1. IrPt, (010) thin film, about 8 Å thick, with Ni for the outermost Ir: r²SCAN net magnetization 0.26 μ_B/atom
2. SnPtSe4 (C2/m), nanosheet, 2 layers: PBE electron affinity χ 4.82 eV
3. SnSSe (110) surface (I4_1md), 10.6 Å film: HSE06 calculated E_gap 1.33 eV; vs experiment: SnSSe (alloy, P-3m1): band gap = 1.59 eV (nanostructure, diffuse reflectance)
4. Al5Ga3P7Sb (Cm): GFN1-xTB (tight binding) mixing energy relative to Ga8P7Sb and Al8P7Sb in the Cm structure -40.52 meV/atom
5. Pb4SnTe5 (R-3m): PET-OMat-S (machine-learned potential) formation energy -0.39 eV atom⁻¹
6. BiSi2NbO8 (I-4m2): SevenNet-0 (machine-learned potential) isotropic shear modulus μ (Hill approximation) 53.72 GPa, Young's modulus E in the Hill approximation 146.8 GPa, C11 305.2 GPa, C12 72.12 GPa, C13 139.1 GPa, C33 370.6 GPa
7. InB2AlP4 (Amm2): SCAN reciprocal of the direction-averaged inverse hole effective mass 0.305 mₑ
8. CaF2-type NiSi2, neutral Si antisite on the Ni site (SiNi), 24-atom cell, Ni-rich: PBEsol E_form 3.67 eV
9. α-Ti (0001) surface, 11.3 Å film: optB88-vdW density of states within about 0.2 eV of the Fermi energy 1.312 states/eV per atom
10. anatase-type ZrO2 (110) surface, 4.2 Å film: PBE calculated E_gap 2.83 eV; vs experiment: bulk ZrO2 (phase not stated): band gap = 5.83 eV
11. WMoTe4, nanosheet: HSE06 calculated widest gap in the density of states around EF 1.651 eV, calculated HOMO-LUMO energy gap ΔEHL 1.651 eV
12. Sc2SeTe2, neutral Te antisite on the Se site (TeSe) in a sheet, 35-atom cell: PBE ionisation energy 5.26 eV
13. PtAg3 (111) surface (Pm-3m), 4.6 Å film: PBEsol surface energy per unit area 1.24 J/m2
14. Ti3TaNbRu5 (Pm): r²SCAN formation energy -0.64 eV atom⁻¹
15. Ba2SrSi6 (P-1), neutral Sr vacancy (VSr), 36-atom cell: r²SCAN mean radial shift ⟨Δr⟩ of the defect's first neighbours (negative if inward) 0.001 Å, maximum displacement of a host atom from its unrelaxed position 0.113 Å
16. Hf3ZrTi2C3N3 (P31m): PBEsol mean atomic volume 11.2 Å³/atom
17. La2FeAlO6 (R-3), (11-20) surface, 8.3 Å film: PBE (remark: not the ground state) net magnetization 0.50 μ_B/atom
18. AgCu2Al2 (R3m), Hg atom occupying an Al lattice site (HgAl) (next to 3 Ag, 6 Al and 3 Cu), 1 in 14: SevenNet-0 (machine-learned potential) substitutional energy 0.57 eV
19. Zr3N4 (I-43d): PBEsol mean atomic volume 15.6 Å³/atom
20. RhPb2 (I4/mcm), (101) surface, 11.0 Å film: r²SCAN surface energy per unit area 0.60 J/m2
21. KLiTe (P4/nmm), I atom occupying a Te lattice site (ITe), under -1% of biaxial strain in the (001) plane, 1 in 8: PBEsol (remark: doubtful: it includes the strain energy of another functional's geometry) substitutional energy 1.16 eV
22. tetradymite-type Sb2SeTe2, nanosheet, 3 layers: HSE06 ionisation energy 4.76 eV
23. WMo3Se2Te6 (Imm2), Sb atom occupying a Se lattice site (SbSe), 1 in 4: WC calculated widest gap in the density of states around EF 0.506 eV, calculated HOMO-LUMO energy gap ΔEHL 0.000 eV
24. Mg2TiGeO6 (R3), neutral Mg vacancy (VMg) (site 2 of 2), 40-atom cell: PBE total spin moment per cell 2 μ_B, maximum spin magnetic moment on a single atom 0.311 μ_B